* W2SSe3 (P-6m2), -2% uniaxial strain along [11-20]: GFN1-xTB (tight binding) energy relative to the unstrained cell 4.505 meV/atom, uniaxial stress, positive in tension -4.049 GPa
* monoclinic MnNiV4O12 (No. 5): r2SCAN meta-GGA net moment 0.39 μB/atom
* anti-PbCl2-type cesium selenide, input space group Pnma, No. 62: SevenNet-0 (machine-learned potential) energy relative to the Fdd2 structure -61.58 meV/atom
* trigonal ordered Sn0.25Si0.75 (No. 156), uniaxial [11-20] strain of -1.6%: DFT-LDA calculated band gap 0.00 eV
* orthorhombic ordered Hf0.25Zr0.25Ti0.5N (No. 65), (001) in-plane biaxial strain of +1.5%: DFT (PBE) density of states within about 0.2 eV of the Fermi level 0.453 states/eV per atom, energy relative to the unstrained cell 7.707 meV/atom, mean in-plane stress, positive in tension 7.524 GPa
* rhombohedral Bi2Te2Se (No. 166): SevenNet-0+D3(BJ) (machine-learned potential) (remark: without LO-TO splitting) top optical phonon 146 cm-1; vs observed: highest zone-centre phonon 157.7 cm⁻¹ (8 K, Raman scattering)
* half-Heusler GdNiSb: DFT (PBEsol) energy of formation -0.93 eV/atom
* rock-salt zirconium nitride (No. 225), P = 7.5 GPa: r2SCAN meta-GGA calculated band gap 0.00 eV; vs observed: ZrN (Fm-3m) at ambient pressure: band gap 0 eV (a metal, no gap)
* tetragonal Sr2LaTaO6 (No. 123): MACE-MPA-0 (machine-learned potential) lowest optical phonon at the zone centre (negative if imaginary) -273.5 cm⁻¹
* orthorhombic ordered PbZr0.5Hf0.5O3 (No. 25), uniaxial [001] strain of +0.8%: DFT (PBE) mean electron mass 0.34 m_e
* LiF (Fm-3m), -1% uniaxial strain along [001]: r2SCAN meta-GGA volume 8.1 Å³/atom; vs observed: unstrained LiF (Fm-3m): volume 8.17 Å³/atom (diffraction)
* tungsten ditelluride (WTe2), freestanding sheet: CHGNet 0.3.0 (machine-learned potential) lowest optical phonon at the zone centre (negative if imaginary) 85.03 cm⁻¹